At the PBE level, ZrPt$_{3}$ (space group P6$_{3}$/mmc, hexagonal) shows a cell volume per atom of 16.6 Å³/atom. Experiment gives ZrPt3 (Pm-3m) a volume of 15.88 Å³/atom (diffraction).
At the r2SCAN+rVV10 level, KCuRu2O6 (space group C2/m) shows a cell volume per atom of 14.2 Å³/atom.
At the r2SCAN level, EuAs₂O₄ (space group C2/m) shows a cell volume per atom of 18.7 Å³/atom.
According to PBE, NaSr4B3N6 (space group Im-3m) has a cell volume per atom of 15.6 Å³/atom. In experiments on it, the volume is 15.48 Å³/atom (diffraction).
At the r2SCAN level, CaF$_{2}$ (space group P4$_{2}$/mnm, tetragonal) shows a cell volume per atom of 15.8 Å³/atom. Experimentally, CaF2 (Fm-3m) has a volume of 13.50 Å³/atom (100 K, diffraction).
At the r2SCAN level, Hf$_{2}$Os$_{3}$P (space group P6$_{3}$/mmc, hexagonal) shows a cell volume per atom of 15.8 Å³/atom.
According to r2SCAN+rVV10, Ni$_{2}$Te$_{2}$BrCl (space group Pmm2, orthorhombic) has a cell volume per atom of 22.4 Å³/atom.
At the r2SCAN+rVV10 level, ZrBr (space group P3m1, trigonal) shows a cell volume per atom of 24.9 Å³/atom. Experiment gives ZrBr (R-3m) a volume of 24.86 Å³/atom (diffraction).